Calculated properties

PBEsol run on AgSrSF (space group P4/nmm, #129), Lu_Sr, 1 in 8 finished: calculated largest gap near EF = 1.159 eV, calculated energy gap between occupied and unoccupied states = 0.000 eV
HSE06 run on GaAl3As4 (space group Amm2), neutral Al-on-Ga antisite, 64-atom cell finished: calculated largest gap near EF = 2.056 eV, calculated energy gap between occupied and unoccupied states = 2.056 eV [expt.: undoped Ga0.25Al0.75As (alloy, F-43m): band gap = 2.0 eV (300 K, indirect, Schottky barrier photoresponse)]
PBE run on GaCuSSe (space group I212121, #24), Hg_Ga, 1 in 8 finished: calculated largest gap near EF = 0.262 eV, calculated energy gap between occupied and unoccupied states = 0.000 eV [expt.: undoped GaCuSSe (I-42d): optical gap = 1.92 eV (absorption)]
r2SCAN run on LaYGeO5 (space group Pc), neutral H interstitial, 32-atom cell finished: calculated largest gap near EF = 2.587 eV, calculated energy gap between occupied and unoccupied states = 1.087 eV
r2SCAN+rVV10 run on Sn4Ge2Se3Te3 (space group Pm) finished: calculated largest gap near EF = 0.294 eV, calculated energy gap between occupied and unoccupied states = 0.294 eV
r2SCAN+rVV10 run on Ni2GeO4 (space group Fd-3m, #227), Vac_Ni⁰, 28-atom cell finished: calculated largest gap near EF = 0.678 eV, calculated energy gap between occupied and unoccupied states = 0.000 eV
HSE06 run on Ti2SrBaO6 (space group I4mm, #107), Ni_Ti, 1 in 6 (remark: doubtful) finished: calculated largest gap near EF = 0.991 eV [expt.: Ba0.5Sr0.5TiO3 (alloy, Pm-3m): optical gap = 3.05 eV (film, spin-coated at 5500 rpm on Si, annealed at 850 C, Tauc plot from reflectance)]
optB86b-vdW run on GeH, Vac_Ge⁰ in a sheet, 36-atom cell finished: calculated largest gap near EF = 0.295 eV, calculated energy gap between occupied and unoccupied states = 0.295 eV
HSEsol run on SnZnO3 (space group P2/c, #13), Al_Sn, 25% Al finished: calculated largest gap near EF = 1.552 eV, calculated energy gap between occupied and unoccupied states = 0.000 eV [expt.: undoped SnZnO3 (R-3): optical gap = 3.7 eV (at an unstated temperature, by optical absorption)]
HSE06 run on Ge4S2SeTe (space group Pm) finished: calculated largest gap near EF = 1.121 eV, calculated energy gap between occupied and unoccupied states = 1.121 eV
PBEsol run on GeSi2 (space group P3m1, #156), Li_i⁰, 24-atom cell finished: calculated largest gap near EF = 0.478 eV, calculated energy gap between occupied and unoccupied states = 0.000 eV
HSEsol run on ilmenite-type ZnTiO3 (space group R-3) finished: calculated largest gap near EF = 4.761 eV, calculated energy gap between occupied and unoccupied states = 4.761 eV [expt.: band gap = 3.06 eV]